{"formula": "ZrSn3S7Se", "sg": "#1", "xc": "HSE06+D3(BJ)", "theoretical widest band gap in the vicinity of the Fermi level [eV]": 0.736, "theoretical energy separation between the highest filled and lowest empty states [eV]": 0.736}
{"formula": "SrPbHf2O6", "sg": "#38", "xc": "PBEsol0", "theoretical widest band gap in the vicinity of the Fermi level [eV]": 5.279, "theoretical energy separation between the highest filled and lowest empty states [eV]": 5.279}
{"formula": "sillimanite (Al2SiO5)", "case": "H_O (next to 1 Al and 1 Si), 1 in 20", "xc": "r2SCANh", "theoretical widest band gap in the vicinity of the Fermi level [eV]": 4.132, "theoretical energy separation between the highest filled and lowest empty states [eV]": 2.287, "net μ_spin per cell [μB]": 1, "largest single-site spin moment (m_max) [μB]": 0.248, "expt.": "undoped Al2SiO5 (Pnma): band gap = 9.1 eV (single crystal, XPS valence edge plus core-level electron energy loss onset)"}
{"formula": "Na2SiTeO6", "sg": "#146", "xc": "PBE0-1/3", "theoretical widest band gap in the vicinity of the Fermi level [eV]": 7.046, "theoretical energy separation between the highest filled and lowest empty states [eV]": 7.046}